DFT results

* CoGe3 [Cmmm]: r2SCAN meta-GGA density 7.19 g/cm³, cohesive energy 3.91 eV/atom, states at Fermi level 0.429 per eV per atom
* GdB₂C₂ [P4/mbm]: r2SCAN meta-GGA volume 10.5 Å³ per atom
* In₂S₃ [Ia3̄]: a learned potential, on slabs that it relaxed and DFT didn't mean surface energy of the equilibrium shape, from slabs that a learned potential relaxed and DFT didn't 0.45 J/m², share of the equilibrium shape on its main form of face, from slabs that a learned potential relaxed and DFT didn't 98 %, flatness of the equilibrium shape, from slabs that a learned potential relaxed and DFT didn't 1, elongation of the equilibrium shape, from slabs that a learned potential relaxed and DFT didn't 1, sphericity of the equilibrium shape, from slabs that a learned potential relaxed and DFT didn't 0.86
* Ta₂PtC₂ [I4/mmm]: DFT (PBEsol) net moment 0.00 μB per atom
* Mn₁₃Ge₂ [P1̄], (11̄0) surface: r2SCAN meta-GGA work function 3.60 eV
* LiInO₂ [R3̄m], (0001) surface: r2SCAN meta-GGA ionization potential 4.59 eV
* Pt₂Cu₅ [C2/m]: r2SCAN meta-GGA shear modulus 55 GPa, Young's modulus 152 GPa
* YFe₂O₅ [P1̄]: r2SCAN+U shear modulus 46 GPa, Young's modulus 125 GPa
* ZrGe₈Si₃Se₂₄ [P1]: HSE06 hybrid DFT calculated least direct gap 2.16 eV
* GaBAs₂ [I4̄2d]: r2SCAN meta-GGA bulk modulus 100 GPa
* ThZr₂O₆ [C2/m]: r2SCAN meta-GGA net moment 0.00 μB per atom
* TiO [Pm3̄m]: r2SCAN meta-GGA volume 11.1 Å³ per atom [lab value: TiO (Fm-3m): volume 9.89 Å³/atom (diffraction)]